We ran r²SCAN on Sr2MgAu (Amm2) and found that its average volume per atom is 33.7 A^3/atom.
When cubic SnY6GeC2 (Fm-3m) is calculated with HISS, the average volume per atom is 22.7 A^3/atom.
When tetragonal Pt2HfMgSr (I-4m2) is calculated with MACE-MPA-0 (machine-learned potential), the average volume per atom is 23.0 A^3/atom.
When BaAgIn6 (P4/mmm) is calculated with HISS+SOC, the average volume per atom is 27.6 A^3/atom.
We ran DFT-LDA on orthorhombic sulfur (Cmme) (at 8 GPa) and found that its average volume per atom is 17.6 A^3/atom. As measured, S (Fddd) at ambient pressure has a volume of 25.76 Å³/atom (298 K, diffraction).
When wurtzite ZnSe (P63mc) (-4.5% biaxial strain in the (10-10) plane) is calculated with WC, the average volume per atom is 21.9 A^3/atom. In the lab, unstrained ZnSe (P63mc) shows a volume of 22.39 Å³/atom (diffraction).
We ran HISS+SOC on rhombohedral Pb3GeO8 (R-3) and found that its average volume per atom is 11.1 A^3/atom.
We ran GGA-PBEsol on monoclinic BiYK2SeS3 (Pm) and found that its average volume per atom is 26.6 A^3/atom.
We ran DFT-LDA on GaAl3PBi3 (Cm) and found that its average volume per atom is 28.2 A^3/atom.
We ran PET-OMat-S (machine-learned potential) on Ga2B6N5P3 (P3m1) and found that its average volume per atom is 9.6 A^3/atom.
When rhombohedral ZnHg3Te4 (R3m) is calculated with GGA-PBEsol, the average volume per atom is 32.8 A^3/atom.
We ran r²SCAN+D3(BJ) on tetragonal Bi3S3Se2 (I4/mmm) (remark: doubtful: this method may have relaxed the cell to another structure than the given one) and found that its average volume per atom is 26.0 A^3/atom.
We ran revTPSS on HfTiP (P-62m) and found that its average volume per atom is 15.7 A^3/atom.
We ran r²SCAN on cubic Fe5Hf (F-43m) (at 5 GPa) and found that its average volume per atom is 13.0 A^3/atom.
When trigonal SnMg4SiO8 (P3m1) is calculated with GGA-PBEsol, the average volume per atom is 11.3 A^3/atom.
When orthorhombic La4TeSe3Cl4 (Fmm2) is calculated with rVV10, the average volume per atom is 32.6 A^3/atom.